Compound  Space group  System  Functional  Remark  Result  experiment
monoclinic Pt4 S3 Se1  No. 3  (10-1) surface  r2SCAN meta-GGA  may be polar  surface energy 1.17 J/m2  -
Cs4Mg7Ge6Sb10  R3c  -  HSE06 hybrid DFT  -  calculated band gap 0.78 eV  -
cubic Mn1 Ta1  No. 221  -  r2SCAN meta-GGA  -  shear modulus 129 GPa; Young's modulus 332 GPa  -
rhombohedral Cd1 S1 Se1 Zn1  No. 160  -  r2SCAN meta-GGA  -  energy of formation -0.79 eV/atom  -
monoclinic Sc1 Se2 Tb1  No. 12  (31-1) surface  r2SCAN meta-GGA  -  surface energy 0.57 J/m2  -
rhombohedral C3 Ga1 In1 Ti4 Zr1  No. 160  spin-orbit: if heavy  r2SCAN meta-GGA  -  resistivity at 300 K of a square wire 8 nm wide in r2SCAN, with any correction for spin-orbit coupling 20.3 μΩ cm  -
tetragonal Be2 S1 Se1  No. 115  -  DD-RSH-CAM with spin-orbit coupling  -  calculated band gap 3.84 eV  -
orthorhombic Ge1 O6 Zr2  No. 60  -  r2SCAN, without spin-orbit coupling, over all directions  -  mean electron mass 1.61 m_e  -
tetragonal Cl2 Se2 Zn3  No. 115  -  a fit to the RPA's screening (on r2SCAN's bands)  -  inverse range of the screening 1.19 Å⁻¹  -
rhombohedral As10 In13 K3  No. 160  -  r2SCAN+rVV10  -  energy of formation -0.33 eV/atom  -
NaLi2Sn  Fm-3m  -  r2SCAN meta-GGA  -  net moment 0.00 μB/atom  -
tetragonal Ag1 Ga1 P4 Si1 Sn1  No. 82  -  HSE06 hybrid DFT  -  calculated band gap 1.25 eV  -
orthorhombic strontium metaborate  No. 60  (001) surface  r2SCAN meta-GGA  -  surface energy 0.38 J/m2  -
cubic Fe3 H22 Th4  No. 215  -  r2SCAN meta-GGA  -  energy of formation -0.37 eV/atom  -
trigonal As2 Sc3 Te1  No. 164  spin-orbit: if heavy  the bands' velocities (r2SCAN, with PBEsol's spin-orbit correction)  -  plasma energy in r2SCAN 3.22 eV  -
cubic Mg1 Pd1 Sn1  No. 216  (110) surface  r2SCAN meta-GGA  -  work function 4.17 eV  -
Ca4RhH12  Im-3m  -  r2SCAN meta-GGA  -  energy of formation -0.42 eV/atom  -
cubic Cu3 Lu4 Sn4 Zn1  No. 215  -  r2SCAN meta-GGA  -  phonon-limited resistivity at 300 K 18.5 μΩ cm  -
trigonal In1 Sb7 Sn4  No. 156  -  r2SCAN+rVV10, from the optical spectrum  -  plasma energy of the free electrons 4.23 eV  -
hexagonal Hf1 N2 Zr1  No. 194  (10-12) surface  r2SCAN meta-GGA  -  work function 3.56 eV  -
tetragonal Ba2 Hg3 S2  No. 129  -  r2SCAN meta-GGA  -  spin polarisation of the current, negative for the minority spin 0.00 %; lowest plasma frequency of any direction 0.26 eV; highest plasma frequency of any direction 2.47 eV; resistivity times mean free path 86.7 10⁻¹⁶ Ω m²; resistivity times mean free path, along the best axis 58.5 10⁻¹⁶ Ω m²; root-mean-square Fermi velocity 6.88 10⁵ m/s  -
3R-copper scandium oxide  -  -  DD-r2SCANH with spin-orbit coupling  -  excess of the least direct gap over the band gap by DD-r2SCANH 0.04 eV  -
tetragonal Cs8 Pt1  No. 87  -  r2SCAN meta-GGA  -  least plasma energy over polarisations 1.78 eV; ratio of the second-greatest to the greatest of the three principal plasma energies 0.62; share of sunlight that a flat surface absorbs 63 %; transmittance of daylight through a film 200 nm thick 7 %; plasmonic quality −ε1/ε2 at 555 nm 0.00; reflectance at 555 nm 9 %  -
hexagonal gallium phosphide  No. 186  -  r2SCAN meta-GGA  -  shear modulus 58 GPa; Young's modulus 142 GPa  GaP (F-43m): shear modulus 55.3 GPa (isotropic average of measured elastic constants), Young's modulus 142 GPa